Calculated properties

formula	symmetry	system	method	remark	result	observed
cubic Laves phase NpOs2	-	-	PBEsol	-	mean density of states in a window of roughly ±0.2 eV centred on EF 1.500 states/eV per atom; Hill-averaged shear modulus GH 47.39 GPa; Hill Young's modulus EH 133.7 GPa; maximum spin magnetic moment on a single atom 2.913 μ_B; Hill-averaged Poisson ratio 0.411; longitudinal wave velocity of the polycrystalline aggregate 3.968 km/s	ordered moment = 0.4 μB (polycrystal, for Np, Mössbauer hyperfine field)
PtRhCo8	P4/m, tetragonal	+3% biaxial strain in (001), no Poisson relaxation	r2SCAN	-	mean density of states in a window of roughly ±0.2 eV centred on EF 0.826 states/eV per atom; spin polarization P close to the Fermi level -66.44 %; maximum spin magnetic moment on a single atom 2.040 μ_B; mean in-plane stress σ∥ (positive = tensile) 10.76 GPa	-
NbMo7	P4/mmm, tetragonal	under +3.6% shear between [100] and [001]	r2SCAN	-	average nearest-neighbor distance ⟨dNN⟩ 2.696 angstrom; shortest Nb–X distance (X in the first shell) 2.708 angstrom; maximum distance from Nb to its first-shell neighbors 2.803 angstrom	-
Ti7Mo6	R-3m, rhombohedral	+1.5% biaxial strain in (0001), no Poisson relaxation	PBEsol	-	computed energy band gap 0.00 eV	-
EuCu	P6_3/mmc, hexagonal	-	PBEsol+SOC	-	computed energy band gap 0.00 eV	-
BaSrHfS4	Cmmm	+1% biaxial strain in the (001) plane	BLYP	-	computed energy band gap 0.72 eV	-
AuPbBi	P3m1, trigonal	lattice parameters set to AuSnBi values	PBEsol	-	mean density of states in a window of roughly ±0.2 eV centred on EF 0.466 states/eV per atom; Fermi-surface average of vF 10.99 10⁵ m/s	-
C12H16NiO2S8	P-1	-	r²SCAN+D3(BJ)	doubtful	hole effective mass mh* harmonically averaged over directions 1.619 m₀	-
PdAs2O6 (palladium metaarsenate)	P-31m, trigonal	-	PBEsol	-	mean density of states in a window of roughly ±0.2 eV centred on EF 0.439 states/eV per atom	-
La12Zn3Al	P4/mmm, tetragonal	-	PET-MAD-S 1.6 (machine-learned potential)	-	ΔHf -0.13 eV per atom	-
Fe2Co3Cu3	P-4m2, tetragonal	-1% axial strain in the [110] direction	PBEsol	-	magnetic moment 1.26 Bohr magnetons per atom	-
Zr2Ru3CoSi2Ge	Amm2, orthorhombic	-	PET-OMat-S (machine-learned potential)	-	lowest zone-centre optic mode frequency (negative when imaginary) 93.23 cm-1	-
CoNi5Cu4	P4/mmm, tetragonal	-	PBEsol	-	ΔHf 0.03 eV per atom	-
Sc3BiSeO5	P2_1/m, monoclinic	-	PBEsol	-	cell volume per atom 14.4 Å³/atom	-
monoclinic fergusonite lutetium niobate	-	-2% axial strain in the [010] direction	HSE06	doubtful	average electron effective mass 1.44 m₀	-
Mn2Mo	C2/m, monoclinic	-	PBEsol	-	bulk elastic modulus 251 GPa	-
LaZnAl2Ga	I4mm, tetragonal	-	PBEsol	-	cell volume per atom 19.6 Å³/atom	-
Cr3PtN	P-4m2, tetragonal	-	PBEsol+DMFT	-	maximum dynamically screened moment of a d shell in the paramagnetic state 0.870 μ_B; largest instantaneous d-shell magnetic moment 2.234 μ_B; ratio of the quasiparticle effective mass to the band mass 1.831	-
Nb3Te2	I4/mmm, tetragonal	-1.5% axial strain in the [110] direction	r²SCAN+D3(BJ)	-	a-axis lattice constant 3.470 angstrom; unit-cell edge length c 18.30 angstrom; D_calc 8.050 g/cc; average nearest-neighbor distance ⟨dNN⟩ 2.852 angstrom; shortest Nb–X distance (X in the first shell) 2.850 angstrom; maximum distance from Nb to its first-shell neighbors 3.020 angstrom	-
NbGe2 (niobium digermanide)	I4/mmm, tetragonal	ε_biax = +0.75% in the (001) plane	MACE-MPA-0 (machine-learned potential)	-	cell volume per atom 16.9 Å³/atom	-
NaAgGaBO4	I-4, tetragonal	-	MS1	doubtful: it includes the strain energy of another functional's geometry	ΔHf -1.73 eV per atom	-
La12In3Al	P4/mmm	-	SG4	doubtful: it includes the strain energy of another functional's geometry	ΔHf -0.28 eV per atom	-
Gd3Pb7	Cmmm	on the lattice of Gd3Sn7	PBEsol	-	bulk elastic modulus 84 GPa	-
LiMgIr4Sn4	Pmm2	+0.75% biaxial strain in the (001) plane	BLYP	-	computed energy band gap 0.00 eV	-
BaBi2Al2O7	R32, rhombohedral	-3% axial strain in the [0001] direction	r2SCAN	-	cell volume per atom 17.4 Å³/atom	-
CsInMo2O8	P-3m1, trigonal	+1.2% axial strain in the [11-20] direction	MS1	-	computed direct band gap 4.624 eV	-
C6H4F4Br2As2	P-1	-	HSE06+D3	-	computed direct band gap 3.099 eV; hole effective mass mh* harmonically averaged over directions 2.698 m₀	-
ScTaN2O	P4mm	-	LDA	-	cell volume per atom 13.2 Å³/atom	-
HgPb4Se4Te	I4mm, tetragonal	-	GFN1-xTB (tight binding)	-	cell volume per atom 26.4 Å³/atom	-
MoPt2Se5Te	P3m1, trigonal	-	r²SCAN-L	doubtful: it includes the strain energy of another functional's geometry	ΔHf -0.33 eV per atom	-
AuAg	P21/m	-	r2SCAN	doubtful	Fermi-surface average of vF 11.56 10⁵ m/s	-
La3AuO6	P2/m, monoclinic	-	GW (G0W0 from r²SCAN)	-	computed energy band gap 3.65 eV	-